| compound | space group | system | method | average volume per atom [Å3/atom] | observed |
|---|---|---|---|---|---|
| Mg2NiZn | Fm-3m | - | HSE06 | 15.6 | - |
| CaNiC | P42/mmc | - | PET-OMat-S (machine-learned potential) | 16.0 | - |
| Mg3CaO4 | Cmmm | - | revTPSS | 10.7 | - |
| Ni10SnSb | C2/m | - | r2SCAN | 11.8 | - |
| Ti2MoGeSi5 | C2 | - | OFR2 | 13.9 | - |
| SrV2O6 (strontium metavanadate) | C2/m | - | PBEsol | 16.4 | SrV2O6 (Pnma): volume = 12.49 Å³/atom (diffraction) |
| CdHg5S2Te4 | P3m1 | - | MACE-MPA-0 (machine-learned potential) | 33.7 | - |
| hcp gold | P63/mmc | - | LDA | 16.7 | volume = 17.77 Å³/atom (diffraction) |
| InAlN2 | P-4m2 | under 3 GPa pressure | PBEsol | 12.5 | - |
| CaLaAu2As2 | P-3m1 | - | HSE06 | 23.3 | - |
| FePt2Ni | P4/mmm | under uniaxial strain of -0.75% in the [001] direction | HSE06 | 13.7 | - |
| Al2B4As3Sb3 | P3m1 | - | r2SCAN | 19.0 | - |